Computed values

Formula; Space group; Case; Method; Remark; Result; measured
Ta3Fe; No. 223; -; r²SCAN+rVV10; -; volume 15.9 Å³ per atom; -
PtGe2SSe2; No. 156; -; PET-MAD-S 1.6 (machine-learned potential); without LO-TO splitting; highest optical phonon frequency at Γ 251 cm⁻¹; -
Mn2CrGeS6; R3; -; HISS; -; magnetization M 1.05 μB/atom; -
MgMn2SnO6; R3; -; r2SCAN; doubtful: the gap is so narrow that the bands may be inverted; hole conductivity effective mass (directional harmonic mean) 0.580 m₀; -
NaCaInF6; No. 143; -; PET-MAD-S 1.6 (machine-learned potential); -; lowest zone-centre optic mode frequency (negative when imaginary) 72.67 cm⁻¹; -
CO2; No. 60; -; BEEF-vdW; -; heat of formation -1.42 eV/atom; -
C6H4F4Br2Bi2; No. 2; -; rVV10; -; heat of formation -0.25 eV/atom; -
Li3N; P6/mmm; +1% biaxial strain in the (0001) plane; PBEsol; doubtful; static relative permittivity 11.4; unstrained Li3N (P6/mmm): static permittivity = 6 (along c, infrared reflectivity)